zinc-blende AlP (F-43m), +1.6% biaxial strain in the (001) plane by PBE+D3(BJ) -> lowest zone-centre optic mode frequency (negative when imaginary) 435.5 cm^-1
silicon clathrate VIII by GFN1-xTB (tight binding) -> average volume per atom 24.2 Å³ per atom [experiment: Si (Fd-3m): volume = 20.02 Å³/atom (298 K, diffraction)]
tetragonal scandium aluminum nitride ScAlN₂ (P4/mmm) by GGA-PBE -> calculated Eg (direct) 0.706 eV
InS (P-6m2), -1.5% biaxial strain in the (0001) plane by PET-MAD-S 1.6+D3(BJ) (machine-learned potential) -> lowest zone-centre optic mode frequency (negative when imaginary) 20.89 cm^-1
Pb2HfTiO6 (P4/mmm), at 5 GPa by GGA-PBE -> average volume per atom 13.1 Å³ per atom
tetragonal rutile tin dioxide by HSE06@PBE -> calculated Eg (direct) 2.466 eV [experiment: band gap = 3.6 eV (tetragonal)]
anti-NiAs-type niobium nitride, +1.6% biaxial strain in the (0001) plane by LDA -> density of electronic states g(E) within roughly 0.2 eV on either side of the Fermi level 0.234 states/eV per atom, mean Fermi speed 4.758 10⁵ m/s
GaBAsSb (Pmm2) by PET-MAD-S 1.6 (machine-learned potential) -> B0 78 GPa
RuPdTi2Ge4 (Pm) by GGA-PBEsol -> average volume per atom 15.8 Å³ per atom
TlMnTiF7 (Cmcm) by r²SCAN -> largest local magnetic moment (spin contribution) 4.620 μB
rhombohedral yttrium scandium indium nitride Y₂ScInN₄ (R3m) by PET-OMat-S+D3(BJ) (machine-learned potential) -> Voigt–Reuss–Hill shear modulus 104.0 GPa, Young's modulus E in the Hill approximation 258.9 GPa, C11 325.4 GPa, C12 99.47 GPa, C13 87.92 GPa, C33 319.6 GPa
benitoite (BaTiSi₃O₉), +1% biaxial strain in the (10-10) plane by GGA-PBEsol -> average volume per atom 13.7 Å³ per atom [experiment: unstrained BaTiSi3O9 (P-6c2): volume = 13.31 Å³/atom (diffraction)]
tetragonal ruthenium cobalt nickel silicide RuCoNiSi₆ (I4mm) by GGA-PBE -> average volume per atom 13.7 Å³ per atom
monoclinic TiCl₄ (titanium(IV) chloride) (P2/c) by PBE+D3(BJ) (remark: doubtful) -> electron effective mass m* 3.79 m₀
trigonal CGeSi₄ (P3m1) by PET-MAD-S 1.6 (machine-learned potential) -> C44 58.90 GPa, ν (Hill average) 0.252, Vickers hardness HV from an empirical formula 9.408 GPa, longitudinal sound speed in the polycrystalline material 7.680 km/s, shear sound speed (polycrystalline) 4.425 km/s, Debye temperature from elastic wave velocities 567.5 K
copper lead oxide CuPbO₂, 2D sheet by MACE-MPA-0 (machine-learned potential) (remark: without LO-TO splitting) -> highest phonon wavenumber at q = 0 (without LO–TO splitting) 486 cm^-1
trigonal Ga₃P₂As (P3m1), +1.6% biaxial strain in the (0001) plane by PBE+D3 -> direction-averaged hole mass mh (harmonic mean) 0.203 m₀
Mn2PtZn (P4mm) by LDA (remark: not the ground state; doubtful: it includes the strain energy of another functional's geometry) -> ΔEf 0.16 eV/atom
cubic LaB₆ (lanthanum hexaboride) (Pm3̄m) by GGA-PBE -> lowest zone-centre optic mode frequency (negative when imaginary) 181.6 cm^-1
rhombohedral lead cadmium telluride PbCdTe₂ (R3̄m) by PET-OMAD-S (machine-learned potential) -> B0 45 GPa
orthorhombic lead vanadium nitride Pb₃VN₃ (Cmcm) by PET-OMAD-S (machine-learned potential) -> ΔEf 0.16 eV/atom
tetragonal copper chromium telluride CuCrTe₂ (P4̄m2), +2% uniaxial strain along [100] by SevenNet-0 (machine-learned potential) -> average volume per atom 28.1 Å³ per atom
monoclinic V₃CuP₄O₁₆ (Pm) by PBE+U -> unit-cell edge length a 4.935 angstrom, unit-cell edge length b 5.928 angstrom, cell length c 10.00 angstrom, interaxial angle β in the conventional cell 91.90 degrees
trigonal Mo₂Se₃Te (P3m1), -2.4% biaxial strain in the (0001) plane by SevenNet-0+D3(BJ) (machine-learned potential) -> energy relative to the unstrained structure 15.80 meV per atom, mean biaxial stress (tension positive) -5.152 GPa
rhombohedral titanium niobium nitride Ti₆NbN₇ (R3̄m), at 9 GPa by PET-OMat-S (machine-learned potential) -> average volume per atom 9.5 Å³ per atom
SiO2 (I4/mmm), at 3 GPa by SevenNet-0 (machine-learned potential) -> average volume per atom 17.4 Å³ per atom [experiment: SiO2 (P3221) at ambient pressure: volume = 12.56 Å³/atom (diffraction)]
FeSi-type RuSi (P213) by GGA-PBE -> ΔEf -0.63 eV/atom [experiment: RuSi (phase not stated): formation enthalpy = -84.5 kJ/mol (298 K)]
monoclinic Mo₄S₂Se₃Te₃ (Pm), +1.5% uniaxial strain along [100], other dimensions held by PBE+D3(BJ) -> density of electronic states g(E) within roughly 0.4 eV on either side of the Fermi level 0.383 states/eV per atom, energy relative to the unstrained structure 2.168 meV per atom, stress along the uniaxial loading direction (positive for tension) 2.354 GPa
trigonal HfSSe (P3m1), +4.5% shear strain between [1-100] and [0001] by PBE+D3(BJ) (remark: without LO-TO splitting) -> highest phonon wavenumber at q = 0 (without LO–TO splitting) 305 cm^-1
A15 trivanadium silicide, +0.5% biaxial strain in the (001) plane by r²SCAN -> calculated energy band gap 0.00 eV [experiment: unstrained V3Si (Pm-3n): band gap = 0 eV (a metal, no gap)]
perovskite barium stannate, +1% uniaxial strain along [001], other dimensions held by CHGNet 0.3.0+D3(BJ) (machine-learned potential) -> energy relative to the unstrained structure 1.060 meV per atom, stress along the uniaxial loading direction (positive for tension) 2.318 GPa
hexagonal intermetallic CdZn₂ (P6/mmm) by revPBE -> B0 62 GPa